{"formula": "orthorhombic cadmium mercury zinc telluride (CdHgZn2Te4)", "sg": "Amm2", "xc": "r2SCAN meta-GGA", "a [Å]": 4.466, "unit-cell edge length b [Å]": 8.930, "lattice parameter c [Å]": 12.76}
{"formula": "trigonal titanium silicide (Ti2Si)", "sg": "P31m", "xc": "AM05", "DOS within ~0.4 eV of E_F [states/eV per atom]": 0.738}
{"formula": "trigonal chromium hafnium arsenide (CrHfAs2)", "sg": "P-3m1", "case": "vanadium incorporated on the Hf sublattice, 1 in 8", "xc": "r2SCAN meta-GGA", "a [Å]": 3.706, "lattice parameter c [Å]": 6.160, "average distance from the dopant site to its 8 nearest neighbors [Å]": 2.765, "volume change per atom [%]": -0.923}
{"formula": "rhombohedral SiSbTe3", "sg": "R-3", "case": "sheet, 4 layers", "xc": "HSE06+D3", "calculated bandgap [eV]": 1.10, "observed": "bulk SiSbTe3 (R-3): band gap = 0.6 eV (powder, optical absorption edge)"}
{"formula": "tetragonal intermetallic Ti4Fe(100) surface", "sg": "I4/m", "case": "7.1 Å film", "xc": "r2SCAN meta-GGA", "DOS within ~0.2 eV of E_F [states/eV per atom]": 1.268}
{"formula": "Sn3S4Se2", "case": "P(Se) in a sheet, 25% P", "xc": "SCAN", "remark": "doubtful", "calculated widest DOS gap near the Fermi level E_F [eV]": 0.781}
{"formula": "rhombohedral scandium indium aluminum nitride (Sc4In3AlN8)", "sg": "R3m", "case": "neutral V(In) (site 1 of 3), 48-atom cell", "xc": "DFT (PBEsol)", "remark": "doubtful: the moment doesn't fit the electron count, so bands are partly filled on this k-mesh", "net spin magnetic moment per cell [μB]": 1.187, "maximum spin magnetic moment on a single atom [μB]": 0.264}
{"formula": "cubic NH4At(110) surface", "sg": "P-43m", "case": "9.2 Å film", "xc": "HSE06 hybrid DFT", "z_max − z_min of the slab's atomic positions [Å]": 7.677, "shortest interatomic distance [Å]": 1.017}
{"formula": "TiO2", "sg": "Pnma", "case": "(001) surface, 9.0 Å film", "xc": "r2SCAN meta-GGA", "electron affinity χ [eV]": 3.88, "observed": "TiO2 (rutile, P42/mnm): electron affinity = 4 eV"}
{"formula": "monoclinic La4Zn4Si3Ge", "sg": "C2", "xc": "DFT (PBEsol)", "mass density [g/cm3]": 6.203, "avg. NN distance r_NN [Å]": 2.673, "a [Å]": 6.000, "unit-cell edge length b [Å]": 14.49, "lattice parameter c [Å]": 5.999, "cell angle beta (conventional cell) [°]": 90.23}
{"formula": "tetragonal RaMnSbF", "sg": "P4/nmm", "xc": "DFT (PBEsol)", "remark": "not the ground state", "net magnetic moment μ [μ_B/atom]": 0.95}
{"formula": "triclinic SrBi2HfSO5", "sg": "P1", "xc": "r2SCAN meta-GGA", "electron effective mass m* [m_e]": 0.78}
{"formula": "monoclinic SbTeSe(100) surface", "sg": "C2/m", "case": "6.3 Å film", "xc": "r2SCAN meta-GGA", "avg. NN distance r_NN [Å]": 2.820, "z_max − z_min of the slab's atomic positions [Å]": 3.619, "shortest interatomic distance [Å]": 2.733}
{"formula": "hexagonal intermetallic FeCoPt(11-20) surface", "sg": "P-6m2", "case": "8.2 Å film", "xc": "EAM (force field)", "surface formation energy [J m-2]": 2.26}
{"formula": "γ-trititanium pentoxide", "case": "Rh(Ti) (site 1 of 2), 1 in 12", "xc": "DFT (PBEsol)", "ΔE_sub [eV]": 5.10}
{"formula": "cubic intermetallic Ta3Ru(110) surface", "sg": "Fm-3m", "case": "4.5 Å film", "xc": "HSE06 hybrid DFT", "calculated bandgap [eV]": 0.00}